DFT results

BaCu2P2 (P4/nmm), -1.5% biaxial strain in the (001) plane; GGA-PBEsol; density of states N(E) averaged over approximately EF ± 0.2 eV: 0.366 states/eV per atom; ⟨σ∥⟩ (tension positive): -2.261 GPa
Al4MnCu (P4/mmm), on the lattice of Ti4MnCu; HSE06; density of states N(E) averaged over approximately EF ± 0.2 eV: 0.329 states/eV per atom; spin polarization ratio near the Fermi energy: -0.55 %; largest atomic spin magnetic moment: 3.420 μ_B
NbCo2Si (Fm-3m); HSE03; magnetic moment: 0.75 Bohr magnetons per atom
EuGe2-type barium silicide, -2% uniaxial strain along [1-100]; r²SCAN; average transverse strain: 0.597 %
TiRhPtCu (Pmmm), at 4.5 GPa; PET-OMat-S (machine-learned potential); average volume per atom: 13.8 Å3/atom
FeCo2Ir2ZnGa2 (Fmm2); GGA-PBEsol; theoretical bandgap energy: 0.00 eV
PbCuSeF (P4/nmm); WC; directionally averaged hole effective mass (harmonic mean): 0.979 m0
Ti3Ga (I4/mmm), +1% biaxial strain in the (001) plane; r²SCAN; density of states N(E) averaged over approximately EF ± 0.2 eV: 0.849 states/eV per atom; average electron speed at the Fermi level: 2.652 10⁵ m/s; strain energy per atom: 1.707 meV/atom; ⟨σ∥⟩ (tension positive): 2.071 GPa
magnesium ditantalate (P42/mnm), -1.5% biaxial strain in the (001) plane; GGA-PBEsol; electron band mass: 1.34 m0
TiTaCo4Ir2 (Pmm2); PET-OMat-S (machine-learned potential); min. optical phonon freq. at Γ (imag. as negative): 117.5 cm^-1
GaBiSe2 (P-1), on the lattice of GaBiS2; r²SCAN; density of states N(E) averaged over approximately EF ± 0.4 eV: 0.123 states/eV per atom
Hf5In2N3 (R-3m); GGA-PBEsol; average volume per atom: 15.3 Å3/atom
ordered CuZn0.5Cd0.5GaS3 (P1), -2.4% biaxial strain in the (001) plane; PET-OMAD-S (machine-learned potential); average volume per atom: 18.8 Å3/atom
Na4Ga4As3P (P1); LDA (remark: doubtful: it includes the strain energy of another functional's geometry); E_form: -0.38 eV atom⁻¹
bismuth oxysulphide (Pnnm), at 6 GPa; HSE06; lattice constant a: 3.762 Å; unit-cell edge length b: 11.68 Å; cell parameter along the c axis: 3.762 Å; mass density: 9.685 g/cm3; mean distance to the closest neighbouring atom: 2.442 Å; shortest S–neighbor distance in the first coordination shell: 3.129 Å; vs experiment: Bi2O2S (Pnnm): a = 3.874 Å (X-ray diffraction, on the paper's own axes)
Pt4Fe4Ga (I4/mmm); GGA-PBEsol; magnetic moment: 1.30 Bohr magnetons per atom